Calculated properties

Experiment gives SnO2 (tetragonal, P42/mnm) a band gap of 3.6 eV.
Q: What does HSE06@PBE give for SnO2 (tin(IV) oxide) [P21]?
A: The theoretical E_g (direct) is 3.727 eV.

Task: estimate the PBE0@PBE result for ordered In0.75Ga0.25Se [P3m1] (-1% [1-100] uniaxial strain).
Answer: theoretical E_g (direct) 1.698 eV

Q: What does GW (G0W0 from PBE) give for AgBiSe2 (silver bismuth diselenide) [P3m1]?
A: The theoretical E_g (direct) is 1.624 eV.

Task: estimate the PBE result for ordered Ge0.25Si0.75 [P3m1].
Answer: theoretical E_g (direct) 0.674 eV

As measured, SiO2 (P42/mnm) has an optical gap of 8.75 eV (single crystal, 290 K, optical absorption threshold).
Q: What does SCAN give for rutile-type silicon(IV) oxide?
A: The theoretical E_g (direct) is 5.668 eV.

In experiments on Bi2Te3 (R-3m) at ambient pressure, the smallest direct gap is 0.18 eV.
Q: What does HSE06 give for Bi2Te3 [R-3m] (at 4.5 GPa)?
A: The theoretical E_g (direct) is 0.542 eV.

Q: What does HSE06@PBE give for Ga3As2Sb [Imm2]?
A: The theoretical E_g (direct) is 0.745 eV.

Task: estimate the PBEsol result for InYN2 [R-3m] (constrained to the ScInN2 lattice).
Answer: theoretical E_g (direct) 2.727 eV

When Si3N4 (cubic spinel, Fd-3m) is measured, the band gap is 4.8 eV (powder, soft X-ray absorption and emission spectroscopy).
Task: estimate the PBEsol result for willemite-II trisilicon tetranitride.
Answer: theoretical E_g (direct) 4.136 eV

Q: What does SCAN give for a sheet of TiSn2S3Se3 (-1% uniaxial strain along a shortest lattice vector)?
A: The theoretical E_g (direct) is 0.810 eV.

Q: What does GW (G0W0 from PBE) give for Al2GaPAs2 [P3m1] (+0.75% [0001] uniaxial strain)?
A: The theoretical E_g (direct) is 1.813 eV.

Task: estimate the PBEsol result for Mg2CdZn5O8 [R3m] (-0.75% biaxial strain in the (0001) plane).
Answer: theoretical E_g (direct) 0.265 eV